Simulation summary

CdHg2Zn2Te5 (space group #119) was studied in MACE-MPA-0 (machine-learned potential) (remark: without LO-TO splitting), where its highest zone-center phonon equals 162 cm-1.

TiVBr6 (space group #162) (on the lattice of HfVBr6) was studied in HSE06+D3(BJ), where its calculated band gap equals 1.53 eV.

Within r²SCAN, YZr2 (space group R-3m) is found to have a formation energy of 0.11 eV/atom.

LaPd4Zn (space group #65) (-4.5% biaxial strain in the (100) plane, other dimensions held) was studied in PET-OMat-S (machine-learned potential), where its lowest optical phonon at the zone centre (negative if imaginary) equals 47.73 cm⁻¹.

MgHfPd2 (space group Fm-3m) was studied in r²SCAN, where its density of states within about 0.2 eV of the Fermi level equals 0.543 states/eV per atom, its mean Fermi velocity equals 6.390 10⁵ m/s, its Drude plasma energy (mean over directions) equals 6.089 eV and its resistivity times mean free path, ρλ (mean over directions) equals 9.009 10⁻¹⁶ Ω m².

Ca6PtAg (space group #38) (+0.75% uniaxial strain along [010]) was studied in r²SCAN, where its volume equals 32.5 Å³/atom.

Within vdW-DF-cx, TiRuPtAl (space group #99) is found to have a density of states within about 0.2 eV of the Fermi level of 0.467 states/eV per atom and a mean Fermi velocity of 3.172 10⁵ m/s.

NbPt2 (space group #71) (+4.5% shear strain between [100] and [001]) was studied in PET-OMAD-S (machine-learned potential) (remark: without LO-TO splitting), where its highest zone-center phonon equals 199 cm-1.

Within BEEF-vdW, YFAt2 (space group #8) is found to have a volume of 32.6 Å³/atom.

Within r2SCAN+D3(BJ), silver aluminate (AgAlO2) (space group #194) (-0.75% biaxial strain in the (11-20) plane) is found to have a lowest optical phonon at the zone centre (negative if imaginary) of 38.81 cm⁻¹, a mean electronic relative permittivity of 5.317 and a long-wavelength refractive index (mean over directions) of 2.306.

HfIr2Si2 (space group #139) was studied in PBEsol, where its density of states within about 0.2 eV of the Fermi level equals 0.312 states/eV per atom, its shear modulus (Hill average) equals 104.2 GPa, its Young's modulus (Hill average) equals 272.0 GPa, its elastic constant C11 equals 367.8 GPa, its elastic constant C12 equals 171.5 GPa and its elastic constant C13 equals 151.0 GPa.

Within GW (G0W0@r2SCAN), wolframite-type indium niobate is found to have a calculated band gap of 4.83 eV.

CaIn2O4 (space group Cmcm) was studied in LDA, where its volume equals 12.4 Å³/atom.

Ba2ZnO3 (space group #15) was studied in rigid-ion Morse (force field), where its volume equals 17.5 Å³/atom. Measurements on Ba2ZnO3 (C2/c) find a volume of 17.36 Å³/atom (diffraction).

Al2Ga3BP6 (space group #25) was studied in r2SCAN+D4 (remark: doubtful: it includes the strain energy of another functional's geometry), where its formation energy equals -0.46 eV/atom.

TiNi3 (space group #221) (on the lattice of TiRh3) was studied in GAM, where its calculated band gap equals 0.00 eV.

MgBe2SeS2 (space group #9) (-2.4% uniaxial strain along [001]) was studied in SG4, where its calculated smallest direct gap equals 2.703 eV.

AlIn3P4 (space group Pm-3m) was studied in PBEsol, where its density equals 5.312 g/cm³, its mean distance to the nearest neighbour equals 2.685 Å, its lattice constant a equals 5.370 Å and its mean distance from the P site to its 6 nearest neighbours equals 2.685 Å.

Within r2SCAN+rVV10, Ta2CoAl3 (space group R-3m) (-0.5% uniaxial strain along [11-20]) is found to have a volume of 14.4 Å³/atom.

Within HSE06, MgAu2SiSe4 (space group #31) is found to have a calculated smallest direct gap of 2.183 eV, a shear modulus (Hill average) of 7.29 GPa, a Young's modulus (Hill average) of 18.35 GPa, a Poisson's ratio (Hill average) of 0.259, a longitudinal speed of sound in a polycrystal of 1.921 km/s and a transverse speed of sound in a polycrystal of 1.095 km/s.

Within PBEsol, Pb2CuO2F2 (space group I4/mmm) is found to have a volume of 14.4 Å³/atom.

silicon tetrabromide (SiBr4) (space group #121) (at 2 GPa) was studied in r2SCAN+D3(BJ), where its volume equals 28.7 Å³/atom. Measurements on SiBr4 (P21/c) at ambient pressure find a volume of 33.91 Å³/atom (147 K, diffraction).

Within PBEsol+U, stannite-type CZTSe (-2.4% uniaxial strain along [110]) is found to have a volume of 22.3 Å³/atom. Experimentally, unstrained Cu2ZnSnSe4 (I-42m) has a volume of 22.93 Å³/atom (diffraction).

Within r²SCAN, YRhBC (space group #129) is found to have a density of states within about 0.2 eV of the Fermi level of 0.379 states/eV per atom.